Q: What does PBEsol give for Ti$_{2}$Si$_{5}$C$_{7}$ in No. 160 (-1.5% equibiaxial strain in (0001))?
A: The harmonic mean of the directional hole effective masses is 0.865 m_e, the E$_{strain}$ is 7.660 meV/atom and the ⟨σ$_{∥}$⟩ (tension positive) is -7.502 GPa.

Task: estimate the r2SCAN result for Mg$_{4}$NiPtS$_{8}$ in No. 12 (ε_[100] = -1.6%, uniaxial).
Answer: unit-cell parameter a 12.47 Å, b-axis lattice constant 7.174 Å, c 7.304 Å, D$_{calc}$ 3.739 g/cm³, ⟨d$_{NN}$⟩ 2.368 Å and smallest first-neighbour distance of sulfur 2.294 Å

Task: estimate the r2SCAN+D3(BJ) result for sudovikovite (platinum(IV) selenide) (ε_[11$\bar{2}$0] = -1%, uniaxial).
Answer: unit-cell parameter a 3.730 Å, c 5.255 Å, D$_{calc}$ 9.316 g/cm³, ⟨d$_{NN}$⟩ 2.509 Å, smallest first-neighbour distance of selenium 2.509 Å and distance from selenium to the furthest atom in its first coordination sphere 2.515 Å
As measured, unstrained PtSe2 (CdI2 type, P-3m1) has a = 3.73, c = 5.07 Å (X-ray diffraction). As measured, unstrained PtSe2 (P-3m1) has a density of 9.53 g/cm³.

Q: What does r2SCAN give for SrSnO3 in Imma (+2% biaxial strain in the (100) plane)?
A: The m$_{e}$* is 0.32 m_e.

Q: What does BEEF-vdW give for Zr$_{4}$PtCu in No. 97 (+1% equibiaxial strain in (100))?
A: The average DOS within approximately ±0.2 eV of the Fermi level is 1.121 states/eV per atom, the E$_{strain}$ is 1.438 meV/atom and the ⟨σ$_{∥}$⟩ (tension positive) is 1.208 GPa.

Task: estimate the HSE06 result for Ba$_{2}$YBiO$_{2}$Te$_{3}$ in No. 8.
Answer: calculated energy band gap 2.60 eV

Q: What does HSE06 give for FeMn$_{2}$Si$_{2}$ in No. 71 (remark: doubtful: it relaxed to a cell whose proportions differ from the given one's by over 8%)?
A: The volume per atom is 14.0 Å^3/atom.

Q: What does r2SCAN+D3(BJ) give for C$_{27}$H$_{20}$OSe$_{2}$ in No. 2 (remark: doubtful: the cell isn't fully relaxed)?
A: The harmonic mean of the directional hole effective masses is 4.602 m_e.

Task: estimate the BLYP result for BaSr$_{3}$Zr$_{4}$O$_{12}$ in No. 38 (remark: doubtful: it includes the strain energy of another functional's geometry).
Answer: E$_{form}$ -3.51 eV per atom

Q: What does Stillinger-Weber (force field) give for zincblende gallium mononitride in No. 216 (ε_[110] = +1.6%, uniaxial)?
A: The volume per atom is 11.6 Å^3/atom.
In the lab, unstrained GaN (P63mc) shows a volume of 11.52 Å³/atom (diffraction).

Q: What does PBEsol give for Fe$_{7}$Al in No. 139 (+3.6% (001) biaxial strain, out-of-plane dimension fixed)?
A: The average DOS within approximately ±0.2 eV of the Fermi level is 0.876 states/eV per atom, the near-E$_{F}$ spin polarization is -17.97 %, the maximum spin magnetic moment on a single atom is 2.366 μB, the MCA energy (positive for easy-axis anisotropy) is -0.023 meV/atom, the E$_{MCA}$/V (easy axis positive) is -0.316 MJ/m³ and the orbital part of the moment on the most strongly magnetic element is 0.055 μB.

Task: estimate the PBEsol result for KAlTe$_{2}$ in No. 15.
Answer: polycrystalline shear modulus in the Voigt-Reuss-Hill approximation 6.68 GPa, aggregate Young's modulus Y (VRH) 17.32 GPa, ν (Hill average) 0.296, isotropic aggregate V$_{P}$ 2.480 km s⁻¹ and polycrystalline shear wave velocity 1.334 km s⁻¹